Calculated properties

GFN1-xTB (tight binding) gives the indium gallium arsenide InGa4As5 (I-4) a compression modulus of 60 GPa.
MACE-MPA-0+D3(BJ) (machine-learned potential) predicts that Li2TiTeO6 (R3) has a compression modulus of 138 GPa.
DFT-r2SCAN predicts that GeSiO4 (Cmmm) has a compression modulus of 283 GPa.
PET-MAD-S 1.6 (machine-learned potential) gives HfTiN2 (C2) a compression modulus of 233 GPa.
DFT-PBE predicts that SiSn (P63mc) has a compression modulus of 54 GPa.
DFT-r2SCAN gives Na (Im-3m) a compression modulus of 8 GPa. As measured, it has a bulk modulus of 6.8 GPa (bcc, 298 K).
MACE-MPA-0 (machine-learned potential) gives the lutetium gallium scandium sulfide Lu2GaScS6 (P-6m2) a compression modulus of 77 GPa.
PET-MAD-S 1.6 (machine-learned potential) predicts that Cd2ZnN2 (I4/mmm) has a compression modulus of 115 GPa.
DFT-PBE gives cubic perovskite PbSnO3 (Pm-3m) a compression modulus of 146 GPa.
PET-MAD-S 1.6 (machine-learned potential) predicts that CsRbAgInF6 (F-43m) has a compression modulus of 47 GPa.
PET-OMAD-S (machine-learned potential) predicts that zinc-blende HfC has a compression modulus of 158 GPa. In the lab, HfC (Fm-3m) shows a bulk modulus of 242 GPa (room-temperature experiment of Brown et al. 1966).
PET-OMat-S+D3(BJ) (machine-learned potential) predicts that Al3As2Sb (P3m1) has a compression modulus of 65 GPa.